Computed values

Experimentally, BaSi2 (Pnma) has an electron mobility of 816 cm²/(V s) (film, 250 nm, 5e+15 carriers per cm³, 300 K, Hall mobility, van der Pauw Hall effect). According to AMSET in r2SCAN with spin-orbit coupling, orthorhombic BaSi<sub>2</sub> (temperature: 300, carriers: electrons, doping: 19) has an n-type carrier mobility at 300 K computed with AMSET of 34 cm²/(V s), a S (AMSET, n<sub>e</sub> = 10¹⁹ cm⁻³, T = 300 K) of -288 μV K⁻¹ and a (S²σ)_max (n-type, T = 300 K, AMSET) of 12.8 μW/(cm K²).